Calculated properties

Within r2SCAN+rVV10, Hf4CN (I41md) is found to have a formation energy per atom of -1.09 eV atom⁻¹.

trigonal Al₃In₃P₄As₂ (P3m1, No. 156) ((0001) in-plane biaxial strain of +2%) was studied in DFT (r2SCAN), where its volume per atom equals 24.5 Å^3/atom.

Within r2SCAN+D3(BJ), tetragonal GaAl₂ZnLa (I4mm, No. 107) (remark: doubtful: it includes the strain energy of another functional's geometry) is found to have a formation energy per atom of -0.56 eV atom⁻¹.

Within OFR2, rhombohedral AgCu₂Co₃Sb₆ (R-3, No. 148) is found to have an average DOS within approximately ±0.4 eV of the Fermi level of 0.634 states/eV per atom.

Within MACE-MPA-0 (machine-learned potential), cubic NbFeBa₂O₆ (Fm-3m, No. 225) is found to have a volume per atom of 13.9 Å^3/atom.

PbCd3S2Se2 (R3m) was studied in PET-OMat-S (machine-learned potential), where its formation energy per atom equals -0.55 eV atom⁻¹.

Hf2Si3C2Ge3 (R3m) was studied in DFT (PBEsol), where its average DOS within approximately ±0.2 eV of the Fermi level equals 0.480 states/eV per atom.

Within SevenNet-0+D3(BJ) (machine-learned potential), monoclinic Zn₂BaCs₂Te₄ (C2/m, No. 12) is found to have a volume per atom of 37.9 Å^3/atom.

Within r2SCAN+D3(BJ), Sb4S3Se2Te (P3m1) (-1.5% uniaxial strain along [1-100]) is found to have a strain energy per atom of 1.383 meV per atom and a uniaxial stress (tension positive) of -1.085 GPa.

Within r2SCAN+D3(BJ), monoclinic AgNCO (P2₁/m, No. 11) is found to have a volume per atom of 14.2 Å^3/atom. Measurements on it find a volume of 14.89 Å³/atom (diffraction).

Within AM05, cubic V₆GeGa (Pm-3, No. 200) (at 6 GPa) (remark: doubtful) is found to have a volume per atom of 12.7 Å^3/atom.

tetragonal AlMn₃V₂ (P4/mmm, No. 123) was studied in vdW-DF-C09 (remark: doubtful), where its average DOS within approximately ±0.2 eV of the Fermi level equals 0.817 states/eV per atom, its DOS spin polarization near E_F equals -44.48 % and its highest spin magnetic moment among all atomic sites equals 1.919 μ_B.

Within DFT (PBEsol), fluorite-type PtAl2 (Fm-3m) is found to have a bulk modulus of 140 GPa.

Within WC, cubic Al₃Ti ((001) in-plane biaxial strain of -1.5%) is found to have a volume per atom of 15.1 Å^3/atom.

Within hybrid DFT (HSE06), orthorhombic In₂Au₄SbBi (Cmme, No. 67) (remark: doubtful: it includes the strain energy of another functional's geometry) is found to have a total energy with respect to the Fmmm-ordered phase of 11.61 meV per atom.

orthorhombic BiNa₂Rb (Cmcm, No. 63) was studied in DFT (PBEsol), where its lowest ω_opt(Γ) (< 0 if imaginary) equals 18.05 1/cm.